Calculated properties

formula	symmetry	system	method	remark	result	experiment
Y8IrZn2 intermetallic	C2/m	(100)-oriented surface, 8.4 Å film	HSE06	-	calculated electronic band gap 0.00 eV	-
Mn3WO6 (manganese tungsten oxide)	R3	neutral V_O center (site 2 of 2), 40-atom cell	evGW@r2SCAN	-	calculated largest spacing between adjacent energy levels near the Fermi level 2.611 eV; calculated occupied-unoccupied gap 2.611 eV	-
BaSi2 (barium silicide)	C2/m	(010)-oriented surface, 10.4 Å film	LDA	doubtful: it includes the strain energy of another functional's geometry	surface energy 0.83 J/m^2	-
monoclinic NiWO4	-	Sb_W center, 12.5% Sb	HSE06	not the ground state	calculated largest spacing between adjacent energy levels near the Fermi level 2.719 eV; calculated occupied-unoccupied gap 0.000 eV; total spin magnetic moment of the cell 15 μ_B; max. atomic spin moment ms 1.726 μ_B	NiWO4 (P2/c): optical gap = 3.0 eV (from a Tauc plot that assumes an indirect gap, at room temperature, by optical absorption, on a platelet of compacted powder)
CdSnO2 (cadmium tin oxide)	P1	neutral V_O center (next to 3 Cd and 1 Sn), 24-atom cell, from the pure elements	r2SCAN+D3(BJ)	-	E_form 3.77 eV	-
ordered InAs0.25Sb0.75(010) slab	C2/m	6.2 Å film	r2SCAN	-	avg. NN distance rNN 2.890 Å; slab thickness between the outermost nuclei 4.609 Å; shortest interatomic distance 2.769 Å	-
NbNi2Al intermetallic	P63/mmc	Cd_Al center, 1 in 8	LDA	-	energy of substitution 1.93 eV	-
Sr8SnPbO12 (strontium tin lead oxide)	R-3	-	HSE06	-	median photon energy of the optical transitions 9.943 eV	-